GaAlNP (space group Cm) by PET-OMAD-S (machine-learned potential) → lowest zone-center optical phonon frequency (negative if imaginary) 84.52 cm^-1
cubic NiFe3O4 (space group No. 221) by revTPSS (remark: doubtful: it includes the strain energy of another functional's geometry) → E_f -0.81 eV/atom
beta-silicon carbide (110), 7.8 Å film, hydrogen-capped by PBE0@PBE → electron affinity χ 2.39 eV
cubic HgY (space group No. 221) by SevenNet-0 (machine-learned potential) → V/N 26.1 A^3/atom; vs observed: volume = 24.92 Å³/atom (diffraction)
ScSb3Te6, sheet by PBE → ionisation energy 5.18 eV
In3Ga3S2Se4 (space group Cm) by PBEsol+D3(BJ) → calculated lowest direct band-gap energy E_dir 0.512 eV
tetragonal Al2NiCo (space group No. 123) by RPBE → N(E) within ~0.4 eV of E_F 0.550 states/eV per atom
TaMoS4 (space group P-6m2), I substituting for S (next to 3 Ta), 1 in 16 by PBE+D3(BJ) → N(E) within ~0.4 eV of E_F 0.252 states/eV per atom
Hg6Si2O7, sheet by PBE → electron affinity χ 3.48 eV
cubic CsAlO2 (cesium aluminate) (space group No. 227) by PBE0@PBE → calculated max. energy gap near E_F 6.694 eV, calculated HOMO-LUMO energy gap ΔE_HL 6.694 eV
orthorhombic MoIrO5 (010) (space group No. 38), 7.9 Å film by r²SCAN (remark: doubtful: it includes the strain energy of another functional's geometry) → surface formation energy 0.79 J m-2
FeSi-type BeAu (001), 7.0 Å film by r2SCAN+D3(BJ)-ATM → workfunction 4.88 eV
rhombohedral MgSnO3 (magnesium metastannate) (space group No. 155) by LDA → directionally averaged hole effective mass (harmonic mean) 2.019 mₑ
orthorhombic W2NbTaO8 (space group No. 35) by PBEsol → V/N 11.4 A^3/atom
MgHf2N3I (space group P4/mmm), neutral N interstitial, 28-atom cell by r2SCAN+rVV10 → N(E) within ~0.4 eV of E_F 0.121 states/eV per atom
hexagonal PbSc2 (10-10) (space group No. 194), 17.8 Å film by PBE → calculated electronic band gap 0.00 eV